Simulation summary

We ran DFT-LDA on NbRuAs (space group F-43m) and found that its formation energy per atom is -0.48 eV per atom.
We ran r2SCAN meta-GGA on AlTi (space group No. 123) and found that its formation energy per atom is -0.11 eV per atom. Experiment gives AlTi (L10 (γ), P4/mmm) a formation enthalpy of -75.3 kJ/mol (298 K).
When MoRu$_5$ (space group No. 189) is calculated with HSE06 hybrid DFT, the formation energy per atom is -0.04 eV per atom.
We ran r2SCAN meta-GGA on Be$_2$MgSe$_3$ (space group No. 9) and found that its formation energy per atom is -1.07 eV per atom.
We ran r2SCAN+SOC on Ti2S (space group P-3m1) and found that its formation energy per atom is -1.08 eV per atom.
When Hf$_2$OZr$_2$ (space group No. 123) is calculated with BEEF-vdW, the formation energy per atom is -1.08 eV per atom.
We ran r2SCAN meta-GGA on GaIn$_2$N$_6$Sc$_3$ (space group No. 156) and found that its formation energy per atom is -1.05 eV per atom.
When O$_2$Sr (space group No. 136) is calculated with TPSS (remark: doubtful: it includes the strain energy of another functional's geometry), the formation energy per atom is -1.85 eV per atom. In the lab, O2Sr (I4/mmm) shows a formation enthalpy of -633.6 kJ/mol (298 K, Kubaschewski thermochemical tables).
We ran r2SCAN+D3(BJ) on Ba$_2$Cl$_2$S (space group No. 164) and found that its formation energy per atom is -2.77 eV per atom.
When Ag4LaY (space group F-43m) is calculated with r2SCAN meta-GGA, the formation energy per atom is -0.16 eV per atom.
We ran vdW-DF2 on Al$_3$PdSc$_3$Si$_2$ (space group No. 189) and found that its formation energy per atom is -0.67 eV per atom.
We ran PET-OMAD-S (machine-learned potential) on MgSSeZn (space group No. 9) and found that its formation energy per atom is -1.02 eV per atom.
When InSbS4 (space group P2/m) is calculated with r2SCAN+D3(BJ), the formation energy per atom is -0.48 eV per atom.
We ran DFT (PBEsol) on NbZn2Mg (space group P4/mmm) and found that its formation energy per atom is -0.05 eV per atom.
When SnTa (space group No. 191) is calculated with DFT (PBEsol), the formation energy per atom is 0.01 eV per atom.
We ran DFT-LDA on Mn$_3$Ni (space group No. 221) (remark: doubtful) and found that its formation energy per atom is -0.02 eV per atom.
We ran r2SCAN meta-GGA on Mg2AgGaSe4 (space group I-42m) and found that its formation energy per atom is -1.00 eV per atom.
We ran DFT (PBEsol) on Cd$_2$P$_3$SbSn$_2$ (space group No. 5) and found that its formation energy per atom is -0.05 eV per atom.
When InLuO$_8$V$_2$ (space group No. 119) is calculated with MS0, the formation energy per atom is -2.63 eV per atom.
We ran HSE06 hybrid DFT on Ga$_2$InP$_2$Sb (space group No. 8) and found that its formation energy per atom is -0.27 eV per atom.
We ran r2SCAN meta-GGA on C$_3$In$_2$N$_6$ (space group No. 155) and found that its formation energy per atom is 0.00 eV per atom.
When CuC$_2$NH$_2$I (space group No. 2) is calculated with r2SCAN+D4 (remark: doubtful: it includes the strain energy of another functional's geometry), the formation energy per atom is -0.13 eV per atom.
When PdPtNi8 (space group P4/m) is calculated with DFT (PBEsol), the formation energy per atom is -0.01 eV per atom.
We ran TM on C$_2$GePb$_5$ (space group No. 156) and found that its formation energy per atom is 0.81 eV per atom.